DFT results

We ran GW (G0W0@PBE) on Hf₂ZrTiO₈ (I4̄2m) and found that its calculated band gap is 5.23 eV.
When HfZrO₄ (Pc) is calculated with HSE06@PBE, the calculated band gap is 5.95 eV.
When a (0001) slab of β-Si₃N₄ (5.9 Å thin film) is calculated with DFT-HSE06, the calculated band gap is 3.51 eV. Experimentally, bulk Si3N4 (amorphous) has a band gap of 5.0 eV (approximate value).
When a free-standing 2D crystal of GeSb₂SeTe₃ (R3m) (2-layer) is calculated with DFT-HSE06, the calculated band gap is 0.15 eV.
We ran DFT-HSE06 on a (100) slab of bronze-phase TiO₂ (11.6 Å thin film) (remark: doubtful: the cell's symmetry or starting geometry may have kept it from a lower structure) and found that its calculated band gap is 3.15 eV. As measured, TiO2 (TiO2 (B), C2/m) has a band gap of 3.0 eV (n-type).
When HfZr3Nb4N8 (P-6m2) is calculated with DFT-r2SCAN, the calculated band gap is 0.00 eV.
We ran r²SCAN+D3(BJ) on BiSb3Se4Te2 (Pm) and found that its calculated band gap is 0.59 eV.
We ran DFT-PBEsol on a (101̄0) slab of TiMoN₂ (P3̄m1) (9.8 Å thin film) and found that its calculated band gap is 0.00 eV.
When the (110) surface of B2 RhAl (Pm-3m) (12.7 Å film) is calculated with DFT-PBE, the calculated band gap is 0.00 eV.
When a sheet of Sn3Ge3H2 is calculated with DFT-HSE06, the calculated band gap is 0.00 eV.
When MoSSe (Cm) is calculated with HSE06@PBE, the calculated band gap is 1.19 eV. In experiments on MoSSe (P3m1), the optical gap is 1.68 eV (film, 1 layer, photoluminescence).
When Y₃InP₃N (P4/mmm) is calculated with HSEsol, the calculated band gap is 0.00 eV.